Computed values

| formula | space group | system | theory | remark | result | experiment |
|---|---|---|---|---|---|---|
| ScYN2 | P4/nmm | - | MACE-MPA-0 (machine-learned potential) | - | shear modulus (Hill average) 136.3 GPa; Young's modulus (Hill average) 325.8 GPa; elastic constant C11 368.0 GPa; elastic constant C12 77.25 GPa; elastic constant C13 91.85 GPa; elastic constant C33 342.2 GPa | - |
| NbCoSn | F-43m | - | DFT-LDA | - | formation energy -0.41 eV/atom | - |
| cubic BaSnO₃ | Pm-3m | pressure: 20 GPa | PET-OMAD-S (machine-learned potential) | - | volume 12.6 Å³/atom | BaSnO3 (Pm-3m) at ambient pressure: volume = 13.87 Å³/atom (diffraction) |
| LiHgP | F-43m | - | PET-OMAD-S (machine-learned potential) | - | shear modulus (Hill average) 31.07 GPa; Young's modulus (Hill average) 79.49 GPa; elastic constant C11 92.57 GPa; elastic constant C12 43.65 GPa; elastic constant C44 36.47 GPa; Poisson's ratio (Hill average) 0.279 | - |
| AlB₃P₄ | P-43m | - | DFT (PBEsol) | - | density 2.780 g/cm³; mean distance to the nearest neighbour 2.050 Å; lattice constant a 4.784 Å; mean distance from B to its 4 nearest neighbours 2.025 Å; mean distance from Al to its 4 nearest neighbours 2.228 Å | - |
| CaF2-type CoSi₂ | - | +0.75% [001] uniaxial strain | DFT (PBEsol) | - | calculated band gap 0.00 eV | - |
| AuGa2 | Fm-3m | +3% biaxial strain in the (001) plane, other dimensions held | PET-OMat-S (machine-learned potential) | - | energy relative to the unstrained cell 17.59 meV/atom; mean in-plane stress, positive in tension 3.798 GPa | - |
| InGaAl2N4 | I-4 | - | DFT (r2SCAN) | doubtful | hole mass (harmonic mean over directions) 0.552 m_e | - |
| zinc-blende CdSe | F-43m | ε_biax = +1.6% in the (001) plane | vdW-DF-cx | - | energy relative to the unstrained cell 1.498 meV/atom; mean in-plane stress, positive in tension 0.570 GPa | - |
| InAl₂NAs₂ | I-4m2 | ε_biax = -1% in the (001) plane | hybrid DFT (HSE06) | - | calculated band gap 0.18 eV | - |
| Zr₄CN₃ | Pm-3m | - | DFT (PBEsol) | - | electron-phonon coupling constant λ 0.549; electrons' mean free path at 300 K 7.074 nm | - |
| rock-salt RbCl | Fm-3m | - | PBEsol+D3 | - | volume 35.2 Å³/atom | volume = 35.63 Å³/atom (diffraction) |